At the DFT-PBEsol level, Al6Cu2RhPt3 in I4mm (-1% (001) biaxial strain) shows a minimum optical phonon frequency ω_min at the Γ point (imaginary modes negative) of 56.20 1/cm. According to r2SCAN+D3(BJ), Bi2Ag3K3 in R-3m (remark: doubtful) has a static dielectric constant of 13.5. At the DFT-r2SCAN level, Sc2CdSi2 in P4/mbm shows a ρab (phonon-limited, 300 K) of 28.11 μΩ cm, a ρc (phonon-limited, 300 K) of 27.54 μΩ cm, an electron-phonon coupling parameter of 0.227 and an electron mean free path at 300 K of 9.882 nm. According to DFT-r2SCAN, Cr7Ge in Pm-3 (-1% biaxial strain in the (001) plane) (remark: without LO-TO splitting) has an ω_max(Γ) of 343 1/cm. At the B1WC level, mercury indium selenide in P-42m shows a computed smallest direct gap of 1.493 eV. Experiment gives HgIn2Se4 (I-4) a band gap of 1.45 eV. At the MACE-MPA-0 (machine-learned potential) level, ZnPtAgMg in F-43m shows a minimum optical phonon frequency ω_min at the Γ point (imaginary modes negative) of 86.90 1/cm. At the DFT-r2SCAN level, ordered Mg0.5Cd0.25Zn0.25Te in P-4m2 (remark: doubtful: two programs disagree under PBEsol) shows a double refraction (ne − no) of -0.020. At the DFT-HSE06 level, Mg3ZnSe4 in Amm2 shows a computed bandgap energy of 3.17 eV. According to DD-RSH-CAM, BAl3P3As in P3m1 has a computed bandgap energy of 1.31 eV. According to DFT-r2SCAN, In3AlP2Sb2 in Cmm2 has a calculated density of 4.897 g/cc, a mean nearest-neighbour distance of 2.555 Å, a lattice parameter a of 8.610 Å, a b-axis length of 8.687 Å, a c-axis length of 6.138 Å and a mean distance between the antimony site and the 4 closest atoms of 2.747 Å. At the DFT-r2SCAN level, Fe2Co in P-3m1 (-3% biaxial strain in the (0001) plane) shows a magnetic moment of 2.38 μ_B/atom. According to DFT-PBEsol, GaAlBaTe4 in P-42m has a ΔHf of -0.82 eV per atom. According to DFT-r2SCAN, Bi2SiO5 in Cmc21 (+2.4% shear strain between [001] and [010]) has a minimum optical phonon frequency ω_min at the Γ point (imaginary modes negative) of 56.48 1/cm, a mean high-frequency relative permittivity of 4.549 and a polarization-averaged long-wavelength refractive index of 2.133. According to DFT-PBEsol, CaRbSbI6 in P312 (remark: without LO-TO splitting) has an ω_max(Γ) of 189 1/cm. At the vdW-DF3-opt2 level, ordered InP0.75As0.25 in P3m1 ([0001] axis strained uniaxially by +1.6%) shows an E_strain of 1.903 meV per atom and a uniaxial tensile stress (negative in compression) of 1.525 GPa. At the DFT-HSE06 level, InPbI2Br in Cm (on the lattice of InSnI2Br) shows a computed bandgap energy of 2.14 eV. At the PET-OMAD-S (machine-learned potential) level, ZnLiCsSe2 in I-4m2 (remark: without LO-TO splitting) shows an ω_max(Γ) of 371 1/cm. At the PBEsol+D3(BJ) level, Hg3BeTeS3 in R3m shows a computed bandgap energy of 0.35 eV. According to DFT (LDA), ZnRu3V2 in P4/mmm has a computed bandgap energy of 0.00 eV. At the MS-PBEl level, ZrAl2Ge in I4/mmm shows a ΔHf of -0.50 eV per atom. At the rVV10 level, BiSb3SSeTe4 in Cm shows a ΔHf of -0.18 eV per atom. According to DFT-r2SCAN, InK3I4 in I4/mmm ([100] axis strained uniaxially by +3%) has a mean high-frequency relative permittivity of 3.489 and a polarization-averaged long-wavelength refractive index of 1.868. At the DFT-PBEsol level, Mg3STe2 in P-3m1 (+2% biaxial (10-10) strain at constant perpendicular cell length) shows an E_strain of 7.354 meV per atom and an avg. in-plane stress (+ = tension) of 2.460 GPa. According to PET-OMat-S (machine-learned potential), Pb3STeSe in C2/m has a vt (polycrystal) of 1.715 km/s and a θD from the mean sound velocity of 181.6 K.